We ran PBE+D4 on cubic Sr2AlSbO6 (Fm-3m, no. 225) (+2.25% uniaxial strain along [110]) and found that its conduction-band effective mass is 0.24 m_e. When rhombohedral AgScF4 (R-3m, no. 166) is calculated with hybrid DFT (HSE06), the calculated direct gap Eg,dir is 4.569 eV. When HfZrSi2O8 (I-4) (+1% uniaxial strain along [001]) is calculated with DFT-PBEsol, the a-axis length is 4.716 Å, the length of lattice vector c is 10.54 Å, the mass density is 6.430 g cm⁻³, the ⟨dNN⟩ is 1.737 Å, the distance from silicon to the closest atom in its first coordination shell is 1.658 Å and the maximum first-shell bond length around silicon is 1.659 Å. When trigonal ordered Si0.5Ge0.5 (P3m1, no. 156) is calculated with GFN1-xTB (tight binding), the volume is 23.1 Å³ per atom. We ran PBE0@PBE on monoclinic ordered YBiSe1.5Te1.5 (Cm, no. 8) (-1.5% biaxial strain in the (100) plane) and found that its calculated energy gap is 2.12 eV. We ran DFT-PBEsol on fluorite-type cobalt disilicide (-0.75% biaxial strain in the (001) plane) (remark: without LO-TO splitting) and found that its maximum zone-center phonon frequency (no LO-TO splitting) is 351 cm-1. When tetragonal Li2ZnSnS4 (I-42m, no. 121) (-1.5% uniaxial strain along [100]) is calculated with DFT (r2SCAN), the strain-induced change in total energy is 0.434 meV per atom and the uniaxial normal stress (compression negative) is -0.401 GPa. When tetragonal KLaSn2O6 (P4/mmm, no. 123) (-2% uniaxial strain along [001]) is calculated with DFT-PBEsol, the a-axis length is 4.070 Å, the length of lattice vector c is 8.021 Å, the mass density is 6.391 g cm⁻³, the ⟨dNN⟩ is 2.175 Å, the distance from tin to the closest atom in its first coordination shell is 1.980 Å and the maximum first-shell bond length around tin is 2.057 Å. When MgZn3Se4 (Pm) is calculated with DFT-PBEsol, the conduction-band effective mass is 0.11 m_e. When tetragonal Rb2KMnF5 (P4/mbm, no. 127) is calculated with DFT (r2SCAN), the net magnetization is 0.56 μB/atom. When rhombohedral NbTi4N5 (R-3m, no. 166) is calculated with r2SCAN+SOC, the density of electronic states g(E) within roughly 0.2 eV on either side of the Fermi level is 0.430 states/eV per atom. When tetragonal ordered W0.5Mo0.5O3 (P4/nmm, no. 129) (-3% biaxial strain in the (001) plane) is calculated with DFT-PBEsol, the a-axis length is 5.143 Å, the length of lattice vector c is 8.269 Å, the mass density is 5.705 g cm⁻³, the ⟨dNN⟩ is 1.790 Å, the distance from oxygen to the closest atom in its first coordination shell is 1.712 Å and the maximum first-shell bond length around oxygen is 1.869 Å. When tetragonal Sr2Cu3O4Br2 (I4/mmm, no. 139) (-0.5% uniaxial strain along [001]) is calculated with vdW-DF, the net magnetization is 0.00 μB/atom. When tetragonal Sr2InPO6 (P4/mmm, no. 123) is calculated with MACE-MPA-0 (machine-learned potential) (remark: without LO-TO splitting), the maximum zone-center phonon frequency (no LO-TO splitting) is 1044 cm-1. We ran DFT (r2SCAN) on hexagonal LuRu3B2 (P6/mmm, no. 191) (-3% biaxial strain in the (0001) plane) and found that its strain along the (0001) plane normal is 2.134 %. We ran DFT-PBEsol on hexagonal-diamond germanium (P63/mmc, no. 194) and found that its Voigt–Reuss–Hill shear modulus is 45.90 GPa, its Hill-averaged Young's modulus is 111.7 GPa, its elastic stiffness constant C11 is 133.5 GPa, its elastic stiffness constant C12 is 36.79 GPa, its elastic stiffness constant C13 is 25.07 GPa and its elastic stiffness constant C33 is 150.4 GPa. Measurements on Ge (Fd-3m) find a shear modulus of 54.5 GPa (isotropic aggregate from single-crystal data) and a Young's modulus of 130 GPa. We ran DFT (LDA) on orthorhombic ordered Sn0.25Ge0.25Si0.5O2 (Pmmm, no. 47) and found that its volume is 9.1 Å³ per atom. When rhombohedral ordered In0.25Ga0.75P (R3m, no. 160) is calculated with DFT-PBE, the volume is 22.2 Å³ per atom. We ran DFT-PBEsol on monoclinic ScPb2TaO6 (C2/m, no. 12) and found that its formation energy is -2.46 eV/atom. We ran PET-OMAD-S (machine-learned potential) on monoclinic CoAl7 (P2/m, no. 10) and found that its volume is 14.8 Å³ per atom. We ran MACE-MPA-0 (machine-learned potential) on Ga5PAs4 (I-4m2) and found that its formation energy is -0.36 eV/atom. When trigonal In6P2NAs3 (P31m, no. 157) is calculated with HSE06+D3(BJ), the calculated energy gap is 0.00 eV. When orthorhombic MgSn2O5 (Cmcm, no. 63) is calculated with DFT-PBEsol, the calculated energy gap is 1.60 eV. We ran PET-OMAD-S (machine-learned potential) on cubic Li2IrZn (F-43m, no. 216) and found that its volume is 12.9 Å³ per atom. When Ag (Fm-3m) is calculated with DFT (r2SCAN), the volume is 17.3 Å³ per atom. Experimentally, it has a volume of 17.06 Å³/atom (diffraction). We ran hybrid DFT (HSE06) on rhombohedral GeSb2S4 (R3m, no. 160) (at 3 GPa) (remark: doubtful: the step to a band edge, which was taken from another method's bands, may not hold here) and found that its calculated direct gap Eg,dir is 0.155 eV. We ran MACE-MPA-0 (machine-learned potential) on Zn3S2Se (Cm) and found that its formation energy is -0.77 eV/atom. We ran DFT (r2SCAN) on LiAsSe2 (R-3m) (remark: doubtful) and found that its hole eff. mass (directional harmonic avg.) is 0.340 m_e. When orthorhombic MgLi2SiS4 (Pmn21, no. 31) is calculated with DFT-PBE, the lowest zone-centre optic mode frequency (negative when imaginary) is 83.32 cm-1. We ran PBE0@PBE on BiAlO3 (R3m) (at 2.5 GPa) and found that its calculated direct gap Eg,dir is 4.672 eV. We ran DFT-PBEsol on Y3AlO6 (R3) and found that its calculated energy gap is 4.58 eV. When trigonal LaYSc2O6 (P3m1, no. 156) is calculated with MACE-MPA-0 (machine-learned potential), the lowest zone-centre optic mode frequency (negative when imaginary) is 76.07 cm-1.